## yttrium indium aluminum nitride (Y₂InAlN₄) (space group P3m1)
PET-OMat-S (machine-learned potential) results
C44: 31.01 GPa

## LaCuOS (space group P4/nmm), (110) in-plane biaxial strain of +1.5%, no out-of-plane cell relaxation
PW91 results
hole effective mass (harmonic mean over directions): 0.871 m₀

## GaAlSb2 (space group F-43m)
HSE06@PBE results
calculated E_gap: 0.95 eV

## Cd₄SSeTe₂ (space group P3m1), -0.75% (0001) biaxial strain
DFT-r2SCAN results
perpendicular strain ε⊥ along the (0001) normal: 0.649 %

## tin lead zirconium oxide (SnPbZr₂O₆) (space group Pmm2), under uniaxial strain of -0.75% in the [010] direction
DFT-PBE results
calculated E_gap: 1.69 eV

## gallium aluminum nitride (Ga₂AlN₃) (space group P3m1)
GW (G₀W₀@PBEsol) results
calculated E_gap: 3.84 eV
expt.: Ga2AlN3 (alloy, P63mc): band gap = 4.09 eV (film, photoluminescence peak)

## strontium barium ruthenium oxide (SrBaRu₂O₆) (space group Fm-3m)
PET-OMat-S (machine-learned potential) results
bulk modulus K: 153 GPa

## ordered CuCl₀.₂₅I₀.₇₅ (space group Cm)
DFT-PBEsol results
hole effective mass (harmonic mean over directions): 0.465 m₀

## C14 TaCr₂, pressure: 20 GPa
DFT-r2SCAN results
remark: without LO-TO splitting
top zone-centre optical mode: 444 cm^-1

## AgIn intermetallic (space group P4/mmm), +1.2% (001) biaxial strain
DFT (LDA) results
density of states within about 0.2 eV of the Fermi energy: 0.341 states/eV per atom
mean Fermi speed: 11.66 10⁵ m/s
ΔE vs. the undeformed cell: 2.202 meV/atom
direction-averaged in-plane stress σip (positive for tension): 1.511 GPa

## ordered Sc₀.₈In₀.₂N (space group Immm), under uniaxial strain of +2.4% in the [001] direction
GLLB-SC results
CBM effective mass: 0.41 m₀

## Pd2GeBi (space group Cm), at 7.5 GPa
DFT-PBE results
V/N: 18.2 A^3/atom